We ran PET-OMat-S (machine-learned potential) on Hf2Zr2CN3 in P4mm and found that its elastic tensor component C<sub>44</sub> is 128.1 GPa, its ν<sub>VRH</sub> is 0.233, its longitudinal wave speed c<sub>L</sub> in a polycrystal is 6.562 km s⁻¹, its transverse wave speed c<sub>T</sub> in a polycrystalline solid is 3.871 km s⁻¹ and its Θ<sub>D</sub> (elastic) is 555.6 K. When intermetallic V<sub>3</sub>W in #63 is calculated with PET-OMat-S (machine-learned potential), the volume is 14.1 Å³/atom. We ran rSCAN on Sc<sub>2</sub>TeSe in #187 and found that its DOS within ~0.2 eV of E<sub>F</sub> is 0.645 states/eV per atom and its avg. Fermi velocity v<sub>F</sub> is 3.069 10⁵ m/s. We ran mBEEF on the tungsten vanadium nitride WVN in #10 (remark: doubtful: it includes the strain energy of another functional's geometry) and found that its ΔE<sub>f</sub> is -0.45 eV atom⁻¹. When Ta<sub>2</sub>W<sub>2</sub>CN<sub>3</sub> in #25 is calculated with HSE12s, the DOS within ~0.2 eV of E<sub>F</sub> is 0.286 states/eV per atom. We ran PET-OMat-S (machine-learned potential) on GaAl4P4Sb in R3m and found that its Voigt–Reuss–Hill shear modulus is 40.05 GPa, its polycrystalline Young's modulus (Hill) is 101.0 GPa, its elastic tensor component C<sub>11</sub> is 125.2 GPa, its elastic tensor component C<sub>12</sub> is 44.01 GPa, its elastic tensor component C<sub>13</sub> is 36.83 GPa and its elastic tensor component C<sub>33</sub> is 149.6 GPa. We ran PBEsol+D3 on Rb<sub>4</sub>AuHCl<sub>2</sub> in #10 and found that its ΔE<sub>f</sub> is -1.05 eV atom⁻¹. We ran DFT-PBEsol on Al<sub>6</sub>PAs<sub>5</sub> in #115 and found that its volume is 22.5 Å³/atom. We ran DFT (LDA) on the scandium gallium aluminum nitride ScGaAl<sub>2</sub>N<sub>4</sub> in #156 (-0.5% strain applied along the [0001] axis) and found that its volume is 11.3 Å³/atom. We ran TM on CaB<sub>2</sub>GeO<sub>6</sub> in #148 (remark: doubtful) and found that its m<sub>e</sub>* is 1.33 m₀. When Cu3Zn2Al in Cmmm (on the lattice of Au3Zn2Al) is calculated with DFT-HSE06, the lowest optical phonon frequency at Γ (imaginary shown as negative) is 23.61 cm^-1. When intermetallic Zn<sub>3</sub>Ag in #65 is calculated with DFT-r2SCAN, the DOS within ~0.2 eV of E<sub>F</sub> is 0.240 states/eV per atom, the avg. Fermi velocity v<sub>F</sub> is 11.30 10⁵ m/s, the orientationally averaged unscreened plasma frequency is 9.020 eV and the bulk resistivity × MFP, directional mean is 8.466 10⁻¹⁶ Ω m². When BaAsH in #11 is calculated with PBEsol+SOC, the calculated VBM–CBM gap is 0.22 eV. We ran DFT-r2SCAN on CdTl<sub>4</sub>Sb<sub>4</sub>Te in #160 and found that its mass density is 6.895 g cm⁻³, its mean nearest-neighbour distance is 2.872 Å, its cell parameter a is 4.731 Å, its unit-cell parameter c is 57.58 Å and its average distance from the Te site to its 4 nearest neighbors is 2.907 Å. When tetradymite-type Bi<sub>2</sub>Te<sub>2</sub>Se in #166 is calculated with PET-MAD-S 1.6+D3(BJ) (machine-learned potential), the volume is 32.6 Å³/atom. When Nb3WSn2 in Amm2 is calculated with PET-OMat-S (machine-learned potential), the ΔE<sub>f</sub> is 0.00 eV atom⁻¹. When the scandium aluminum nitride ScAl<sub>5</sub>N<sub>6</sub> in #156 (biaxial ε<sub>∥</sub> = +1.5%, (0001) plane) is calculated with r2SCANh, the calculated VBM–CBM gap is 4.14 eV. We ran rev-vdW-DF2 on α-bismuth telluride (remark: without LO-TO splitting) and found that its ω<sub>max</sub>(Γ) is 138 cm^-1. When it is measured, the highest zone-centre phonon is 134 cm⁻¹ (tetradymite, Raman spectroscopy). We ran SevenNet-l3i5 (machine-learned potential) on La2Fe2Al2C in C2/m (+0.8% biaxial strain in the (001) plane) and found that its lowest optical phonon frequency at Γ (imaginary shown as negative) is 90.79 cm^-1. When intermetallic HgCu in #187 is calculated with DFT-r2SCAN, the volume is 17.2 Å³/atom. When TiSi<sub>3</sub>O<sub>8</sub> in #12 is calculated with DFT-PBEsol (remark: without LO-TO splitting), the ω<sub>max</sub>(Γ) is 883 cm^-1. We ran DD-r2SCANH on tetragonal silver gallium sulfide (biaxial ε<sub>∥</sub> = -3%, (001) plane) and found that its calculated VBM–CBM gap is 2.60 eV. When unstrained AgGaS2 (I-42d) is measured, the band gap is 2.73 eV. When intermetallic TiAuZn<sub>2</sub> in #123 is calculated with HISS+SOC, the DOS within ~0.2 eV of E<sub>F</sub> is 0.434 states/eV per atom and the avg. Fermi velocity v<sub>F</sub> is 6.598 10⁵ m/s. When CdHg<sub>2</sub>S<sub>2</sub>Se in #36 is calculated with DFT-PBEsol, the ΔE<sub>f</sub> is -0.33 eV atom⁻¹. We ran DFT-r2SCAN on intermetallic GdIr<sub>2</sub>Ga<sub>2</sub> in #139 (+1% strain applied along the [001] axis) and found that its lowest optical phonon frequency at Γ (imaginary shown as negative) is 75.65 cm^-1. We ran DFT (LDA) on the scandium sulfide Sc<sub>4</sub>S in #166 and found that its DOS within ~0.2 eV of E<sub>F</sub> is 1.312 states/eV per atom. When the sodium lithium antimonide NaLi<sub>2</sub>Sb in #160 is calculated with DFT-PBEsol, the m<sub>e</sub>* is 0.14 m₀. When the magnesium mercury selenide MgHgSe<sub>2</sub> in #115 is calculated with PET-OMat-S (machine-learned potential), the lowest optical phonon frequency at Γ (imaginary shown as negative) is 38.76 cm^-1, the mean phonon thermal conductivity κ<sub>ph</sub> at a temperature of 300 K is 1.751 W m⁻¹ K⁻¹, the κ<sub>lat</sub> ⊥ c at 300 K is 2.015 W m⁻¹ K⁻¹, the phonon thermal conductivity along the c-axis at 300 K is 1.224 W m⁻¹ K⁻¹ and the average lattice thermal conductivity of the isotopically pure crystal at 300 K is 1.776 W m⁻¹ K⁻¹. We ran optB88-vdW on Pb<sub>2</sub>TeBr<sub>2</sub> in #166 and found that its bulk modulus B<sub>0</sub> is 23 GPa. When the cesium bismuth oxide Cs<sub>2</sub>Bi<sub>2</sub>O<sub>5</sub> in #1 is calculated with DFT-PBEsol, the lowest optical phonon frequency at Γ (imaginary shown as negative) is 34.38 cm^-1, the mean clamped-ion dielectric constant is 4.418 and the directionally averaged long-wavelength refractive index is 2.102. When the zirconium sulfide Zr<sub>2</sub>S in #164 is calculated with DFT-PBEsol, the bulk resistivity × MFP, basal plane is 27.67 10⁻¹⁶ Ω m² and the product of resistivity and electron mean free path along the c direction is 22.04 10⁻¹⁶ Ω m². We ran DFT-r2SCAN on Al4PAs3 in P-4m2 and found that its elastic tensor component C<sub>13</sub> is 58.68 GPa, its elastic tensor component C<sub>33</sub> is 122.1 GPa, its elastic tensor component C<sub>44</sub> is 60.51 GPa, its ν<sub>VRH</sub> is 0.255, its H<sub>V</sub> (empirical estimate) is 7.076 GPa and its longitudinal wave speed c<sub>L</sub> in a polycrystal is 6.479 km s⁻¹.